When Ba2LaAu3O6 in P4/mmm is calculated with r²SCAN+rVV10 (remark: doubtful), the density of states N(E) averaged over approximately E$_{F}$ ± 0.4 eV is 0.089 states/eV per atom.

We ran PBE on an ultrathin sheet of C (+1% uniaxial strain in its plane, at right angles to a shortest lattice vector, other dimensions held) (remark: doubtful: the k-mesh, or the interpolation on it, may be too coarse) and found that its E(ε) − E(0) is 1.864 meV/atom and its in-plane uniaxial stress (+ tensile, − compressive) is 3.042 N/m.

We ran PBE on ordered Na$_{0.4}$Li$_{0.6}$F in I4/mmm, no. 139 (+3% biaxial strain in the (001) plane, other dimensions held) (remark: doubtful) and found that its harmonic average of the effective mass of holes over crystal directions is 3.807 m₀.

When Se$_{4}$VZr in Pc, no. 7 (+1.6% biaxial strain in the (001) plane, other dimensions held) is calculated with PBEsol, the mean NN distance is 2.543 Å, the shortest bond length from Zr to its first coordination sphere is 2.574 Å and the d$_{max}$ from Zr to its first coordination shell is 2.800 Å.

We ran WC on Hf3Zr2O10 in R-3m and found that its theoretical lowest direct band-gap energy E$_{dir}$ is 3.618 eV.

When AlGaInP$_{3}$ in P3m1, no. 156 is calculated with PET-OMat-S (machine-learned potential), the G$_{VRH}$ is 40.18 GPa, the Hill Young's modulus E$_{H}$ is 101.4 GPa, the single-crystal elastic constant C11 is 128.6 GPa, the single-crystal elastic constant C12 is 42.88 GPa, the single-crystal elastic constant C13 is 36.96 GPa and the single-crystal elastic constant C33 is 147.8 GPa.

When ordered ZrAs$_{1.25}$P$_{0.75}$ in Pm, no. 6 is calculated with LDA, the lattice parameter a is 6.614 Å, the unit cell dimension b is 3.583 Å, the lattice parameter c is 8.882 Å, the volumetric mass density is 6.568 g/cm3, the mean NN distance is 2.644 Å and the angle β between the conventional lattice vectors a and c is 90.28 degrees.

When AgAlCuPt in F$\bar{4}$3m, no. 216 is calculated with PBEsol, the density of states N(E) averaged over approximately E$_{F}$ ± 0.2 eV is 0.312 states/eV per atom and the average band velocity magnitude at E$_{F}$ is 10.82 10⁵ m/s.

When C$_{6}$GeSi$_{5}$ in P3m1, no. 156 is calculated with PBEsol, the theoretical VBM–CBM gap is 1.59 eV.

When HgSb$_{2}$Si in R3m, no. 160 is calculated with PBE, the cell volume per atom is 32.2 Å3/atom.

Experiment gives In0.75Ga0.25P (P63mc) a band gap of 1.6 eV (nanostructure, 10 K, photoluminescence assigned to band-to-band emission). We ran GW (G0W0 from PBE) on ordered In$_{0.75}$Ga$_{0.25}$P in P$\bar{4}$3m, no. 215 and found that its theoretical VBM–CBM gap is 1.38 eV.

We ran GW (G0W0 from PBE) on AuClILi in Pmm2, no. 25 and found that its theoretical VBM–CBM gap is 2.42 eV.

We ran LDA (VWN) on B1 AlP (remark: doubtful: it includes the strain energy of another functional's geometry) and found that its relative energy vs. the wurtzite polymorph is 214.2 meV/atom.

We ran PBEsol on ordered Cd$_{0.5}$Hg$_{0.5}$S in R3m, no. 160 (remark: doubtful: the gap is so narrow that the bands may be crossed or inverted) and found that its theoretical lowest direct band-gap energy E$_{dir}$ is 0.091 eV.

We ran PBE on C$_{3}$N$_{3}$Nb$_{5}$Ti in Cm, no. 8 (-2.4% biaxial strain in the (010) plane) and found that its lattice parameter a is 13.32 Å, its unit cell dimension b is 3.185 Å, its lattice parameter c is 6.141 Å, its volumetric mass density is 7.734 g/cm3, its mean NN distance is 2.142 Å and its shortest bond length from Nb to its first coordination sphere is 2.103 Å.

We ran SevenNet-l3i5 (machine-learned potential) on Bi$_{4}$IO$_{4}$P in C2/m, no. 12 and found that its lowest Γ-point phonon frequency excluding acoustic modes (imaginary reported as negative) is 25.35 cm^-1.